DFT results

TaSe2, As_Se center in a sheet, 1 in 24 by DFT (PBE) -> a 3.470 Å, thickness d from the bottommost to the topmost atom 3.481 Å, average distance from the dopant site to its 3 nearest neighbors 2.592 Å, areal strain based on area per atom -0.017 %
γ-GaSe, 2D sheet, 3 layers by r²SCAN+D3(BJ) -> cleavage energy 0.27 J/m^2
TbVO4 in I41/amd by MS2 -> net spin moment 1.00 μ_B/atom
FeB in Cmcm, (001) surface, 7.4 Å film by DFT (PBEsol) -> net spin moment 0.68 μ_B/atom
ordered CdS0.5Se0.5 in P3m1, trigonal, (11-20) surface, 4.2 Å film by DFT (PBEsol) -> IP 6.02 eV
ordered TaW0.5Mo0.5P2 in Cm, monoclinic by optB88-vdW -> DOS within ~0.4 eV of E_F 0.412 states/eV per atom
tetradymite-type Bi2Se2Te, 2D sheet, 1 layer by r²SCAN+D4 -> IP 6.17 eV
TiTaAl6 in P4/mmm, tetragonal, Hf_Ta center, 1 in 4 by r2SCAN meta-GGA -> a 3.835 Å, cell length c 8.591 Å, average distance from the dopant site to its 12 nearest neighbors 2.850 Å, relative variation of the volume per atom 1.052 %
ordered W0.5Mo0.5Si2 in P4/mmm, tetragonal by optB88-vdW (remark: doubtful: it includes the strain energy of another functional's geometry) -> E_f -0.22 eV atom⁻¹
InAlN2 in R3m, neutral Al vacancy, 28-atom cell, from the pure elements by PBE+D4 (remark: doubtful: it includes the strain energy of another functional's geometry) -> formation energy 8.49 eV
LiAlO2 in P41212, tetragonal, N_O center, 12.5% N by B3LYP -> calculated energy of the lowest unoccupied state relative to the highest occupied state 3.006 eV, M_tot per cell 1 μB, largest local spin magnetic moment μ_spin 0.556 μB
ordered GeS0.5Se0.5 in P21/m, monoclinic, 2D sheet, 1 layer by HSE06@PBE -> IP 4.90 eV; vs experiment: GeS0.5Se0.5 (alloy, Pnma): ionisation energy = 5.6 eV (XPS)